DFT results

Compound, Space group, Case, Method, Remark, Result, measured
Ta5W, P4/mmm, -, optB86b-vdW, -, calculated VBM–CBM gap 0.00 eV, -
Al1 Mn2 Si1, Immm, -, PBEsol+DMFT, -, maximum long-time d-shell magnetic moment in the paramagnetic phase 1.825 μB; largest instantaneous d-shell magnetic moment 2.488 μB, -
Al1 Cu1 Ga1 O4, Imma, -, PBEsol+D3, doubtful: it includes the strain energy of another functional's geometry, formation energy from the elements -1.93 eV/atom, -
CoCu7, Fm-3m, -, DFT (PBEsol), not the ground state, atomic volume 11.2 Å3/atom, -
Cd1 La1 Y1 Zn1, P4mm, -, N12, -, θD^el 208.3 K, -
Cl2 Se2 Th1, C2/m, +3% biaxial (001) strain at constant perpendicular cell length, N12, -, calculated VBM–CBM gap 1.11 eV, -
Be1 Pb1 S2, Pmc2₁, -, DFT (PBEsol), doubtful, hole effective mass (harmonic mean over directions) 0.734 m0, -
F2 K1 O2, C2/m, -, AM05, doubtful: it relaxed to a cell whose proportions differ from the given one's by over 8%, formation energy from the elements -1.16 eV/atom, -
Al1 B3 Ga1 N5, R3m, "biaxial ε∥ = +1.5%, (0001) plane", hybrid DFT (HSE06), -, calculated VBM–CBM gap 3.93 eV, -
Si1 Ti2, I4/mcm, -, DFT (PBEsol), -, electrical resistivity at 300 K 26.2 μΩ·cm, -
In1 Sc1 Se3, P2₁/m, -, DFT (PBEsol), -, B0 30 GPa, -
Hf2 Pb1, Cmcm, at the lattice parameters of Ti₂Pb, DFT (r2SCAN), without LO-TO splitting, maximum zone-center phonon frequency (no LO-TO splitting) 205 1/cm, -
Ca2HgNBi, P4/mmm, -, DFT (r2SCAN), -, B0 63 GPa, -
Li3CuCl4, R3m, -, vdW-DF2, without LO-TO splitting, maximum zone-center phonon frequency (no LO-TO splitting) 399 1/cm, -
Cs2MgI3Cl, Immm, -, DFT (r2SCAN), -, crystallographic density Dx 3.996 g/cm3; average nearest-neighbor distance ⟨dNN⟩ 3.082 Å; length of lattice vector a 5.116 Å; b 5.940 Å; lattice parameter c 19.32 Å; mean Cl NN distance 2.558 Å, -
Cu2 In2 Sr1, I4/mmm, -, DFT (r2SCAN), -, DOS within ~0.2 eV of EF 0.465 states/eV per atom, -
alpha-TiPt, -, -, DFT (PBEsol), -, atomic volume 15.1 Å3/atom, TiPt (Pm-3m): volume 16.26 Å³/atom (diffraction)
chalcopyrite cadmium germanium diphosphide, -, -0.5% uniaxial deformation along [001], MS2, -, calculated smallest valence-to-conduction band gap at the same k-point 1.349 eV, unstrained CdGeP2 (I-42d): band gap 1.8 eV (0 K)
MgSnO3, Cmcm, -, DFT (r2SCAN), -, atomic volume 10.8 Å3/atom, -
Be2SnGeAs4, I-4, -, mBEEF, doubtful, CBM effective mass 0.23 m0, -
Al4 S1 Se2 Te1, Pm, -, HSE06+D3(BJ), -, atomic volume 24.7 Å3/atom, -
Be2 Cd1 Hg1 Te4, P3m1, -, hybrid DFT (HSE06), -, calculated VBM–CBM gap 1.32 eV, -
Mg1 Se2 Te3 Zn4, R3m, -, hybrid DFT (HSE06), -, atomic volume 27.4 Å3/atom, -
Al2 As3 Ga2 P1, Fmm2, -, MS2, -, formation energy from the elements -0.50 eV/atom, -